We ran vdW-DF3-opt2 on Sc4As2BiSb in R-3m (superlattice, 2/2 stacking) (remark: doubtful: it includes the strain energy of another functional's geometry) and found that its heat of formation is -1.1 eV per atom.
When Ba2Ag2In in Immm is calculated with r2SCAN, the heat of formation is -0.4 eV per atom.
When In4HgSeTeS in P2/m (1 + 1 superlattice) is calculated with PET-MAD-S 1.6 (machine-learned potential), the atomic volume is 26 Å³ per atom.
We ran r2SCAN+rVV10 on Hf2CoSb in P21/m and found that its electronic density of states near the Fermi level (within about 0.4 eV) is 0.587 states/eV per atom.
We ran PBEsol on Ga2SSe2 in I4_1md and found that its heat of formation is -0.6 eV per atom.
We ran PET-OMat-S (machine-learned potential) on FeMoCoPt in P4/mmm (2 + 2 superlattice) and found that its heat of formation is -0.1 eV per atom.
We ran PBEsol on Hf2Cu3 in P4/nmm and found that its atomic volume is 15 Å³ per atom.
We ran r2SCAN on TaVPd in P2_1/m (superlattice, 2/2 stacking) and found that its crystal density is 12.09 g/cc, its mean nearest-neighbour distance is 2.625 Å, its unit cell dimension a is 6.389 Å, its lattice parameter b is 3.149 Å, its unit-cell edge length c is 9.237 Å and its lattice angle β of the conventional cell is 90.22 °.
We ran r2SCAN on SiSe2 in I-42d and found that its atomic volume is 26 Å³ per atom. As measured, SiSe2 (Ibam) has a volume of 28.25 Å³/atom (diffraction).
We ran r2SCAN on RhIn2 in P4/mmm and found that its atomic volume is 21 Å³ per atom.
We ran LDA on LaZrP2 in R-3m (remark: doubtful: it includes the strain energy of another functional's geometry) and found that its heat of formation is -1.5 eV per atom.
We ran MACE-MPA-0 (machine-learned potential) on Rh2Ag in P-3m1 and found that its atomic volume is 15 Å³ per atom.
We ran PBEsol on BaSrAu2As2 in P-3m1 (superlattice, 1/1 stacking) and found that its isotropic shear modulus μ (Hill approximation) is 36.14 GPa, its Young's modulus (Voigt–Reuss–Hill average) is 90.74 GPa, its max. Γ phonon freq. (computed cell) is 163.4 cm⁻¹, its ν_H is 0.255, its polycrystalline longitudinal sound velocity is 3.631 km/s and its transverse sound velocity v_t of the polycrystalline aggregate is 2.081 km/s.
When In2SbAs in P4/mmm (1 + 1 superlattice) is calculated with OFR2, the atomic volume is 25 Å³ per atom.
We ran HSE06 on RbKCu2C4 in Pmmm (superlattice, 2/2 stacking) and found that its heat of formation is 0.2 eV per atom.
When NbCu2 in Fd-3m is calculated with LDA (remark: doubtful: a missing or small moment may come from starting with too little spin, or none), the electronic density of states near the Fermi level (within about 0.4 eV) is 1.308 states/eV per atom and the largest single-site spin moment (m_max) is 0.000 μB.